At the HSE06 hybrid DFT level, Ga₂AlN₃ (P6₃mc) shows a volume of 11.0 Å³ per atom.
According to rVV10, Nb2CP2 (C2/m) has a density of 5.985 g/cm³, a mean distance to the nearest neighbour of 2.276 Å, a lattice constant a of 5.735 Å, a lattice constant b of 3.227 Å, a lattice constant c of 7.937 Å and a β of the conventional cell of 101.0 °.
According to r²SCAN+rVV10, BeMn₂O₃ (Imm2) (on the lattice of BeZn2O3) has a calculated band gap of 0.20 eV.
At the HSE06 hybrid DFT level, Ta8Si3C (P422) shows a calculated band gap of 0.00 eV.
At the r2SCAN meta-GGA level, Zr₂Pd (C2/m) shows a mean distance from the Pd site to its 12 nearest neighbours of 3.046 Å.
At the DFT (PBEsol) level, B₆P (R-3m) shows an energy of formation of -0.29 eV per atom. In the lab, it shows a formation enthalpy of -0.19204 eV/atom (298 K, from white phosphorus; uncertainty up to 25 kcal/mol; assumed Debye temperature used, vapour equilibrium).
According to HSE06 hybrid DFT, SrMg₂Sn₂ (I4/mmm) has a lowest optical phonon at the zone centre (negative if imaginary) of 28.35 cm⁻¹.
At the DFT (PBEsol) level, SnCd4SeTe4 (R3m) (remark: doubtful) shows a hole mass (harmonic mean over directions) of 0.319 m_e.
At the PET-OMAD-S (machine-learned potential) level, MoTa3 (Immm) (at 8 GPa) shows a volume of 16.4 Å³ per atom.
At the r²SCAN+D3(BJ) level, 1T-HfS₂ (P-3m1) (+3.6% uniaxial strain along [1-100], other dimensions held) shows a mean distance to the nearest neighbour of 2.540 Å, a shortest distance from Hf to its first shell of neighbours of 2.540 Å and a longest distance from Hf to its first shell of neighbours of 2.570 Å.
At the rSCAN level, NbIrSn (F-43m) shows an energy of formation of -0.64 eV per atom.
According to r²SCAN+rVV10, Hf₃S₅Se (Cm) has a calculated smallest direct gap of 1.356 eV. Experiment gives Hf3S5Se (alloy, P-3m1) a band gap of 1.73 eV (300 K, optical absorption edge).
At the GFN1-xTB (tight binding) level, In4AsP3 (Pm-3m) (-2% uniaxial strain along [110]) (remark: without LO-TO splitting) shows a top optical phonon of 281 cm⁻¹.
According to r²SCAN0, PdSeO₃ (P2₁/m) (-0.8% biaxial strain in the (001) plane) has a calculated band gap of 3.80 eV. Experimentally, PdSeO3 (P21/m) has an optical gap of 2.71 eV (nanostructure, 2 layers, UV-vis absorption).
According to HSE06 hybrid DFT, CuSn (P2₁/m) has a density of states within about 0.2 eV of the Fermi level of 0.289 states/eV per atom and a mean Fermi velocity of 12.16 10⁵ m/s.
According to MACE-MPA-0 (machine-learned potential), Na₂SiS₃ (Cmc2₁) has a volume of 24.5 Å³ per atom.
At the DFT (PBEsol) level, TaW₃Mo₄ (Pmmm) (-0.75% biaxial strain in the (100) plane) shows a calculated band gap of 0.00 eV.
At the PET-OMAD-S (machine-learned potential) level, GaAl₃PAs₃ (Pm) shows a bulk modulus of 70 GPa.
At the HSE06 hybrid DFT level, CdGa2S3Se (P1) shows a calculated smallest direct gap of 2.965 eV, a hole mass (harmonic mean over directions) of 0.564 m_e, a shear modulus (Hill average) of 22.67 GPa, a Young's modulus (Hill average) of 57.19 GPa, a Poisson's ratio (Hill average) of 0.261 and a longitudinal speed of sound in a polycrystal of 4.070 km/s.
At the HSE06 hybrid DFT level, SrAg5 (F-43m) (on the lattice of CaAg5) shows a density of states within about 0.2 eV of the Fermi level of 0.407 states/eV per atom.
According to r2SCAN meta-GGA, W2Ru (P4/mmm) (on the lattice of Ta2Ru) has a density of states within about 0.2 eV of the Fermi level of 1.352 states/eV per atom, a Drude plasma energy (mean over directions) of 4.174 eV, a Drude plasma energy (in the basal plane) of 4.456 eV, a Drude plasma energy (along c) of 3.543 eV, a resistivity times mean free path, ρλ (mean over directions) of 9.409 10⁻¹⁶ Ω m² and a resistivity times mean free path, ρλ (in the basal plane) of 8.088 10⁻¹⁶ Ω m².
At the r2SCAN meta-GGA level, LuSc₃S₄F₄ (I4mm) (+0.75% biaxial strain in the (110) plane) shows a calculated band gap of 1.14 eV.
According to DFT (PBEsol), Hf₂CoCuGe₂ (P3m1) has a volume of 15.4 Å³ per atom.
According to HISS+SOC, SrIrGe₂ (R-3m) (on the lattice of SrNiGe2) has a calculated band gap of 0.00 eV.